{"formula": "rock-salt GaAs", "sg": "Fm-3m", "experiment": "GaAs (F-43m): shear modulus = 46.6 GPa, Young's modulus = 118 GPa, longitudinal speed of sound = 5150 m/s, transverse speed of sound = 3.35 km/s (single crystal, 300 K, piezoelectrically active shear mode); GaAs (sphalerite, F-43m): Poisson's ratio = 0.29", "xc": "GFN1-xTB (tight binding)", "Hill shear modulus [GPa]": 22.80, "E_VRH [GPa]": 61.53, "energy relative to zinc blende [meV/atom]": 213.5, "ν (Hill average)": 0.349, "polycrystalline longitudinal elastic wave velocity vl [km/s]": 4.015, "shear sound speed (polycrystalline) [km/s]": 1.933}
{"formula": "YFeO3", "sg": "R3c", "xc": "revPBE", "total magnetic moment per atom [μB per atom]": 0.00}
{"formula": "KPdS6I", "sg": "P312", "xc": "PBEsol", "mean atomic volume [Å3/atom]": 26.7}
{"formula": "Mo2RuIrO8", "sg": "Cmmm", "xc": "SevenNet-0 (machine-learned potential)", "remark": "doubtful: it relaxed to a cell whose proportions differ from the given one's by over 8%; without LO-TO splitting", "maximum zone-center phonon frequency (no LO-TO splitting) [1/cm]": 646}
{"formula": "CrO3", "sg": "Ama2", "case": "uniaxially strained by -1.5% along [001]", "experiment": "unstrained CrO3 (Ama2): volume = 14.71 Å³/atom (diffraction)", "xc": "LDA", "mean atomic volume [Å3/atom]": 13.1}
{"formula": "Co2FeMg", "sg": "P4/mmm", "xc": "PBE", "total magnetic moment per atom [μB per atom]": 1.23}
{"formula": "LuNiFeO4", "sg": "R3m", "case": "(0001) plane strained biaxially by +3.6%", "xc": "PBE", "mean atomic volume [Å3/atom]": 12.2}
{"formula": "Ta2NbW2C5", "sg": "R-3m", "case": "2.5 GPa", "xc": "PBE", "theoretical bandgap [eV]": 0.00}
{"formula": "low cristobalite (SiO2)", "xc": "non-SCC DFTB (tight binding)", "total energy with respect to the anatase phase [meV/atom]": -311.1}
{"formula": "corundum-type V2O3", "sg": "R-3c", "case": "-1.5% uniaxial strain along [0001]", "experiment": "unstrained V2O3 (R-3c): volume = 9.86 Å³/atom (diffraction)", "xc": "PBE", "mean atomic volume [Å3/atom]": 9.7}
{"formula": "rutile TiO2", "experiment": "density = 4.23 g/cm³ (rutile, natural mineral), a = 4.59, c = 2.96 Å (powder, X-ray diffraction)", "xc": "PBEsol", "D_calc [g/cc]": 4.276, "average nearest-neighbour interatomic distance [Å]": 1.943, "a [Å]": 4.593, "lattice parameter c [Å]": 2.940, "mean Ti-site bond distance (CN = 6) [Å]": 1.954}
{"formula": "Mg4S3Te", "sg": "Pm", "case": "+2.25% uniaxial strain along [010]", "xc": "RPBE", "theoretical bandgap [eV]": 2.40}
{"formula": "InGa3O6", "sg": "Cm", "case": "+1.5% biaxial strain in the (010) plane", "xc": "GFN1-xTB (tight binding)", "mean atomic volume [Å3/atom]": 12.1}
{"formula": "CoTe2", "sg": "Pa-3", "experiment": "CoTe2 (Pnnm): volume = 21.60 Å³/atom (diffraction)", "xc": "PBEsol", "mean atomic volume [Å3/atom]": 19.9}
{"formula": "MgZnO2", "sg": "Pmn21", "experiment": "Mg0.5Zn0.5O (alloy): band gap = 4.5 eV (film, metastable solid solution)", "xc": "LDA", "theoretical bandgap [eV]": 1.59}
{"formula": "Ba2ZrTiO6", "sg": "Pmm2", "case": "6 GPa", "xc": "r²SCAN+D3(BJ)-ATM", "mean atomic volume [Å3/atom]": 13.4}